Simulation summary

sinoite (N2OSi2) by DFT-PBE => average volume per atom 12.2 Å³/atom; vs observed: volume 11.82 Å³/atom (diffraction)
HfTi7N8 (P2/m), -0.5% biaxial strain in the (100) plane by DFT (LDA) => average volume per atom 9.4 Å³/atom
In2PSb (P3m1, no. 156) by DFT-PBEsol => average volume per atom 29.8 Å³/atom
Ge7Si (C2/m, no. 12), (001) in-plane biaxial strain of +0.5% by DFT-PBEsol => average volume per atom 22.7 Å³/atom
Co2PtSi6 (Immm, no. 71) by MACE-MPA-0 (machine-learned potential) => average volume per atom 14.0 Å³/atom
GaO4P (I-4, no. 82) by DFT-PBE => average volume per atom 15.5 Å³/atom; vs observed: GaO4P (P3121): volume 12.74 Å³/atom (293 K, diffraction)
Nd2ZnTiO6 (P4/mmm), at 5 GPa by rigid-ion Morse (force field) => average volume per atom 11.9 Å³/atom
C5In3Rb (Amm2, no. 38) by DFT-PBE => average volume per atom 27.5 Å³/atom
Hf3O8Zr (Pmm2, no. 25), -1% strain applied along the [001] axis by PET-MAD-S 1.6 (machine-learned potential) => average volume per atom 11.1 Å³/atom
cementite-type PPd3, -1.6% strain applied along the [010] axis by DFT-r2SCAN => average volume per atom 14.6 Å³/atom; vs observed: unstrained PPd3 (Pnma): volume 14.35 Å³/atom (diffraction)
wurtzite MgTe (P63mc, no. 186), (0001) in-plane biaxial strain of -2.4% by DFT (LDA) => average volume per atom 32.1 Å³/atom; vs observed: unstrained MgTe (P63mc): volume 33.00 Å³/atom (diffraction)
HfO4Ti (P-421m, no. 113) by DFT-PBE => average volume per atom 11.6 Å³/atom
Te3Ti2 (P-31c, no. 163), -1.6% strain applied along the [0001] axis by PET-OMat-S (machine-learned potential) => average volume per atom 25.5 Å³/atom
W2MoO9 (Cmmm), at 5 GPa by PET-OMAD-S (machine-learned potential) => average volume per atom 14.6 Å³/atom
Sn3Ge2C9 (R3m), at 1.5 GPa by vdW-DF2 => average volume per atom 13.4 Å³/atom
Mo3S8W (Cm, no. 8), +1% strain applied along the [010] axis by vdW-DF-cx => average volume per atom 17.6 Å³/atom